Simulation summary

TiNbAl6 (#123) | PBEsol+SOC | D(E) averaged from about 0.2 eV below to about 0.2 eV above EF: 0.294 states/eV per atom
In4AlAsN2Sb2 (#8) | DFT-PBEsol | D(E) averaged from about 0.4 eV below to about 0.4 eV above EF: 0.159 states/eV per atom
ordered CdSe0.75Te0.25 (#25) | WC (remark: doubtful: it includes the strain energy of another functional's geometry) | E_form: -0.50 eV per atom
Li3NbS3Te (R3m), +2% biaxial strain in the (0001) plane | DFT-r2SCAN | static relative permittivity: 4.4
BaPbW2O8 (#119) | N12 | lowest zone-centre optic mode frequency (negative when imaginary): 23.86 cm-1 | direction-averaged optical dielectric constant: 3.396 | directionally averaged long-wavelength refractive index: 1.843 | extraordinary minus ordinary refractive index: 0.149
MgZn4O5 (I4/mmm), +1.5% biaxial strain in the (100) plane | GW (G₀W₀@r2SCAN) | computed minimum direct energy gap: 3.890 eV [measured: Zn0.8Mg0.2O (alloy, Fm-3m): smallest direct gap = 4.73 eV (film, abstract says band gap)]
Co8N (Fm-3m), on the lattice of Mn8N | DFT-r2SCAN | D(E) averaged from about 0.2 eV below to about 0.2 eV above EF: 0.818 states/eV per atom | spin polarisation in the vicinity of the Fermi level: -70.25 % | max. atomic spin moment ms: 2.107 μB
ordered Co4Sn0.5Ge0.5 (#12) | DFT-r2SCAN | ρ: 8.191 g/cm^3 | nearest-neighbor distance averaged over all atoms: 2.429 Å | cell length a: 7.069 Å | cell length b: 6.971 Å | lattice constant c: 5.728 Å | conventional-cell β: 107.8 °
Rh3Ir (Pm-3m) | optB88-vdW | volume: 14.2 Å³ per atom
TaMo8 (I4/mmm), at 4.5 GPa | DFT-r2SCAN | dilatation ΔV/V: -1.617 %
LiRuF6 (R-3) | DFT-HSE06 | lowest zone-centre optic mode frequency (negative when imaginary): 54.26 cm-1
CdV4GaC2 (P-6m2) | DFT-PBEsol | volume: 12.2 Å³ per atom
Sr2Al2Si2P3N3 (#1) | vdW-DF2 | volume: 18.3 Å³ per atom
MoCo5 (#189) | r2SCAN+SOC (remark: doubtful) | net spin moment: 1.09 μB/atom
Ca2CdTeO6 (#146) | DFT-PBEsol (remark: without LO-TO splitting) | highest Γ-point phonon frequency: 674 cm-1
TaTiWMo (#216) | DFT-r2SCAN | E_form: -0.05 eV per atom
Cs2KZrOH5 (#107) | SevenNet-l3i5 (machine-learned potential) | volume: 21.5 Å³ per atom
AgHg2BSe4 (#82) | DFT-r2SCAN (remark: without LO-TO splitting) | highest Γ-point phonon frequency: 531 cm-1
Pb4CdSe2Te3 (R3m) | DFT-PBEsol | E_form: -0.41 eV per atom
Ca2AgAuCu2Si4 (C222) | DFT-HSE06 | E_form: -0.36 eV per atom
Sr2AlNbO6 (Fm-3m) | DFT-HSE06 (remark: without LO-TO splitting) | highest Γ-point phonon frequency: 862 cm-1
LaIr2B2N (#69) | DFT-r2SCAN | volume: 12.8 Å³ per atom
CoGe2 (#64), +1.5% biaxial strain in the (100) plane | PET-MAD-S 1.6 (machine-learned potential) | ΔE vs. the undeformed cell: 4.281 meV atom⁻¹ | average in-plane stress (σxx + σyy)/2 (tensile > 0): 3.279 GPa
ScGa2Al3 (#115) | SevenNet-0 (machine-learned potential) | volume: 18.4 Å³ per atom